Calculated properties

PBE run on TiIn3O6 in R3, no. 146 finished: E_form = -1.86 eV/atom
PBEsol run on PtNi3GeSi3 in Pm, no. 6 finished: E_form = -0.56 eV/atom
PBE run on cubic perovskite CdTiO3 in Pm-3m (remark: doubtful: it includes the strain energy of another functional's geometry) finished: E_form = -2.04 eV/atom [experiment: CdTiO3 (R-3): formation enthalpy -1231 kJ/mol (298 K, Barin's thermochemical tables)]
LDA run on Al7P2As5 in R3m, no. 160 finished: E_form = -0.53 eV/atom
PET-OMAD-S (machine-learned potential) run on TaHfSe4 in P2/m, no. 10 (remark: doubtful: it includes the strain energy of another functional's geometry) finished: E_form = -1.05 eV/atom
rVV10 run on Hf2CS2 in I4/mmm finished: E_form = -0.91 eV/atom
LAK run on GaSe (gallium selenide), sheet finished: E_form = -0.69 eV/atom
PBEsol run on Ag9In2Bi in P2/m, no. 10 finished: E_form = -0.02 eV/atom
PET-OMat-S (machine-learned potential) run on HfPtNi2Si4 in Pm, no. 6 finished: E_form = -0.47 eV/atom
PBE run on GaBi (gallium bismuthide) in R-3m, no. 166 finished: E_form = 0.14 eV/atom
r2SCAN+rVV10 run on PbCdSe2 in P-6m2, no. 187 finished: E_form = -0.40 eV/atom
PBEsol run on ordered Hf0.5Ti0.5WO4 in P2/m, no. 10 finished: E_form = -2.57 eV/atom
r2SCAN run on HfFePdSi2 in I-4m2, no. 119 (remark: doubtful: it includes the strain energy of another functional's geometry) finished: E_form = -0.52 eV/atom
MACE-MPA-0 (machine-learned potential) run on ordered Hf0.5Zr0.5SiO4 in P1, no. 1 finished: E_form = -3.15 eV/atom
PBE run on Co2InGe in Fm-3m, no. 225 finished: E_form = 0.11 eV/atom
WC run on Sr2ZrRuO6 in C2/m, no. 12 (remark: doubtful: it includes the strain energy of another functional's geometry) finished: E_form = -2.84 eV/atom
PET-OMAD-S (machine-learned potential) run on Li4PdCdGa2 in R3m, no. 160 finished: E_form = -0.42 eV/atom
PBEsol run on LiBiO3 in R-3c (remark: doubtful: it includes the strain energy of another functional's geometry) finished: E_form = -1.24 eV/atom
PET-OMAD-S (machine-learned potential) run on InAlS3 in R-3, no. 148 finished: E_form = -0.83 eV/atom
r2SCAN run on h-boron nitride in P63/mmc, no. 194 (remark: doubtful: it includes the strain energy of another functional's geometry) finished: E_form = -1.37 eV/atom [experiment: formation enthalpy -250 kJ/mol (298 K, NIST-JANAF thermochemical tables)]
PBE run on In3P2As in C222, no. 21 finished: E_form = -0.25 eV/atom
r2SCAN run on Cs2CdSnBr2Cl4 in I4/mmm, no. 139 finished: E_form = -1.64 eV/atom
SevenNet-l3i5+D3(BJ) (machine-learned potential) run on ordered Rb0.5Na0.5O4I in R-3m, no. 166 finished: E_form = -0.78 eV/atom
PBEsol run on HfTi6C2N5 in R3m, no. 160 finished: E_form = -1.66 eV/atom